DFT results

At the DFT (r2SCAN) level, 6H-BaFeO3 in P6_3/mmc shows a maximum local magnetic moment of 3.65 Bohr magnetons, a saturation magnetization of 0.62 T, an abs((N_↑ − N_↓)/(N_↑ + N_↓)) at E_F of 100 % and an energy advantage of parallel spin alignment over the best alternative arrangement of 7 meV per magnetic atom. In the lab, BaFeO3 (cubic perovskite, Pm-3m) shows a saturation moment per atom of 0.7 μB (powder, in a saturating field, magnetisation).
According to r2SCAN+rVV10, NiPTe3 in C2/m has a maximum local magnetic moment of 1.08 Bohr magnetons, a saturation magnetization of 0.00 T and an energy advantage of parallel spin alignment over the best alternative arrangement of -88 meV per magnetic atom.